Gd₂MnN₂ in I4/mmm, no. 139 was studied in r²SCAN, where its magnetic moment equals 2.19 μB/atom.
Within HSE, Zn₂Mo₃O₈ in P6₃mc, no. 186 (temperature: 300) is found to have a lattice thermal conductivity along c at 300 K by the Boltzmann equation in HSE06 of 6.84 W/(m K).
When NbO2 (I41/a) is measured, the volume is 11.72 Å³/atom (diffraction). rutile niobium dioxide in P4₂/mnm, no. 136 was studied in r2SCAN+rVV10, where its volume equals 11.7 Å³/atom.
Within r2SCAN, with independent particles, LuHfAu4 in P4/mmm (gap: HSE06, wavelength: 273, period: 110, width: 33, height: 165) is found to have a film's refractive index n at 273 nm of 2.57 and a film's extinction coefficient k at 273 nm of 2.12.
Within r²SCAN, HoCr₆Ge₄ in C2, no. 5 is found to have a density of 7.25 g/cm³ and a states at Fermi level of 0.384 per eV per atom.
Within r2SCAN, for the best-conducting or the mean polarisation, Mo₂C₈O₂NCl₄ in Amm2, no. 38 (wavelength: 633, thickness: 10) is found to have an energy of the lowest plasmon for the best-conducting or the mean polarisation of 2.46 eV.
Within r²SCAN, Dy₂PbN in P6₃/mmc, no. 194 (remark: 4f moments left out) is found to have a magnetic moment of 0.00 μB/atom.
Within the Boltzmann equation for a metal (on r2SCAN's electron-phonon coupling, with PBEsol's spin-orbit correction), Ta₃GaAl in Cmmm, no. 65 (spin-orbit: if heavy) is found to have a phonon-limited resistivity at 300 K of 18.57 μΩ cm, a phonon-limited resistivity at 300 K along the best direction in r2SCAN, with any correction for spin-orbit coupling of 10.19 μΩ cm, a ratio of the highest to the lowest resistivity by direction in r2SCAN, with any correction for spin-orbit coupling of 3.19, a mean free path of electrons at 300 K in r2SCAN, with any correction for spin-orbit coupling of 11.7 nm, a Drude lifetime of the electrons at 300 K in r2SCAN, with any correction for spin-orbit coupling of 20.7 fs and a resistivity at 300 K of a square wire 8 nm wide in r2SCAN, with any correction for spin-orbit coupling of 20.3 μΩ cm.
A (401̄)-oriented surface of Ti₃SnO₈ in C2/m, no. 12 was studied in r²SCAN, where its surface energy equals 0.76 J/m2.
Ta2NiSe6 in P-3m1 was studied in r2SCAN+rVV10, where its shear modulus equals 24 GPa and its Young's modulus equals 60 GPa.
Within r²SCAN, TiTa7 in Pm-3 is found to have a magnetic moment of 0.00 μB/atom.
Within r²SCAN, aluminum monosulfide in P2/m, no. 10 is found to have a bulk modulus of 26 GPa.
Within r²SCAN, TlGeTaO₅ in Pna2₁, no. 33 is found to have a volume of 15.7 Å³/atom.
DyAlWO₆ in Pna2₁, no. 33 (temperature: 300) was studied in r²SCAN, where its lattice thermal conductivity in its best direction at 300 K by the Boltzmann equation in r2SCAN equals 8.71 W/(m K), its mean lattice thermal conductivity with one isotope of each element at 300 K by the Boltzmann equation in r2SCAN equals 7.29 W/(m K), its share of the heat-carrying phonons' scattering that is by four-phonon collisions at 300 K by the Boltzmann equation in r2SCAN equals 2.6 %, its free path beyond which half of the heat is carried at 300 K by the Boltzmann equation in r2SCAN equals 58.2 nm, its lattice thermal conductivity along a at 300 K by the Boltzmann equation in r2SCAN equals 5.58 W/(m K) and its lattice thermal conductivity along b at 300 K by the Boltzmann equation in r2SCAN equals 7.40 W/(m K).
Eu₃Ta₂O₈ in I4₁/a, no. 88 was studied in HSE, where its calculated least direct gap equals 1.76 eV.
NaCaTiV₃Co₄Sb₆ in Pm, no. 6 was studied in r²SCAN, where its formation energy equals -0.41 eV/atom.
ZnMoN₂ in P6₃mc, no. 186 was studied in r2SCANh, where its calculated band gap equals 0.56 eV.
Within the Boltzmann equation for a metal (on r2SCAN's electron-phonon coupling, with PBEsol's spin-orbit correction), ordered Hf₀.₅Zr₀.₅Ru in Fm3̄m, no. 225 (spin-orbit: if heavy) is found to have a phonon-limited resistivity at 300 K in r2SCAN, with any correction for spin-orbit coupling of 6.48 μΩ cm, a phonon-limited resistivity at 300 K along the best direction in r2SCAN, with any correction for spin-orbit coupling of 6.48 μΩ cm, a ratio of the highest to the lowest resistivity by direction in r2SCAN, with any correction for spin-orbit coupling of 1.00, a mean free path of electrons at 300 K in r2SCAN, with any correction for spin-orbit coupling of 41.6 nm, a Drude lifetime of the electrons at 300 K in r2SCAN, with any correction for spin-orbit coupling of 45.1 fs and a resistivity at 300 K of a square wire 8 nm wide in r2SCAN, with any correction for spin-orbit coupling of 35.8 μΩ cm.
Within r2SCAN's bands fitted to HSE06's (with spin-orbit coupling), Sc₂TeS₂ in Immm, no. 71 (temperature: 300, bands: hse06, carriers: electrons, doping: 19) is found to have a band gap of the bands used, in HSE06 with spin-orbit coupling of 1.28 eV.
CaGeP₂S₆ in P1, no. 1 was studied in DD-r2SCANH with spin-orbit coupling, where its calculated band gap equals 3.14 eV.
Within r²SCAN, Ni₂GaAl₂ in P3̄m1, no. 164 is found to have a resistivity at 300 K of a square wire 8 nm wide in r2SCAN, with any correction for spin-orbit coupling of 19.2 μΩ cm, a Drude lifetime of the electrons at 300 K in r2SCAN, with any correction for spin-orbit coupling of 29.8 fs, a phonon-limited resistivity at 77 K by Ziman's formula in r2SCAN, with any correction for spin-orbit coupling of 0.58 μΩ cm, a plasma energy in r2SCAN, with any correction for spin-orbit coupling of 5.34 eV, a rise of the phonon-limited resistivity with temperature at 300 K in r2SCAN, with any correction for spin-orbit coupling of 0.395 % per K and a ratio of the highest to the lowest resistivity by direction in r2SCAN, with any correction for spin-orbit coupling of 1.49.
Sr₄Ga₆O₁₂Te in I4̄3m, no. 217 was studied in r²SCAN, where its magnetic moment equals 0.00 μB/atom.
Within a model fitted to full electron-phonon transport (PBEsol, on bands fitted to HSE06's, with spin-orbit coupling), germanium disulfide in I4̄2d, no. 122 (carriers: electrons) is found to have a best power factor with electrons, as a mean over directions, by a model fitted to full matrix elements of 4.6 μW/(cm K²).
Within r2SCAN+rVV10, Ba₁₂Rh₅Ag in C2/m, no. 12 is found to have a shear modulus of 5 GPa and a Young's modulus of 14 GPa.
Zn6ScHfN6 in P-3m1 was studied in r²SCAN, where its width of the clear window above the lowest plasmon equals 0.00 eV, its width of the hyperbolic range of photon energy equals 0.13 eV, its chroma C* equals 6, its lightness L* equals 51, its redness a* equals 2 and its yellowness b* equals -6.
Measurements on InAs (F-43m) find a density of 5.66 g/cm³ (given as specific gravity) and a cohesive energy of 3.1 eV per atom (298 K). rock-salt InAs in Fm-3m was studied in r²SCAN, where its density equals 6.86 g/cm³, its energy above competing phases equals 241 meV/atom, its cohesive energy equals 2.78 eV/atom and its states at Fermi level equals 0.58 per eV per atom.
LiNb₅C₄O₂ in P3̄m1, no. 164 was studied in r²SCAN, where its bulk modulus equals 211 GPa.
Within r²SCAN, TiSn₆O₈ in F4̄3m, no. 216 is found to have a density of 4.87 g/cm³, an energy above competing phases of 69 meV/atom and a cohesive energy of 4.85 eV/atom.
Cs₂Pt₃Se₄ in Fmmm, no. 69 was studied in r2SCAN+rVV10, where its shear modulus equals 11 GPa and its Young's modulus equals 28 GPa.
A (011̄5)-oriented surface of (As₂)(S₆)₂(As₄O₆)₂ in R3̄m, no. 166 was studied in r2SCAN+rVV10, where its surface energy equals 0.10 J/m2.
MgAl₂SiP₄ in I4̄, no. 82 (temperature: 300) was studied in Boltzmann equation in r2SCAN+rVV10, where its mean lattice thermal conductivity in r2SCAN with dispersion forces at 300 K equals 43.1 W/(m K), its lattice thermal conductivity in its worst direction at 300 K by the Boltzmann equation in r2SCAN equals 38.94 W/(m K), its ratio of the best direction's lattice thermal conductivity to the worst's at 300 K by the Boltzmann equation in r2SCAN equals 1.16, its mean width of the phonons, as a share of their frequency, at 300 K by the Boltzmann equation in r2SCAN equals 0.40 % and its share of the lattice thermal conductivity that is tunnelling between modes at 300 K by the Boltzmann equation in r2SCAN equals 0.33 %.
CaAl9Bi2Sb7Te in R3m was studied in r²SCAN, where its free path beyond which half of the heat is carried at 300 K by the Boltzmann equation in r2SCAN equals 106.1 nm, its mean lattice thermal conductivity with one isotope of each element at 300 K by the Boltzmann equation in r2SCAN equals 13.84 W/(m K) and its share of the heat-carrying phonons' scattering that is by four-phonon collisions at 300 K by the Boltzmann equation in r2SCAN equals 23.2 %.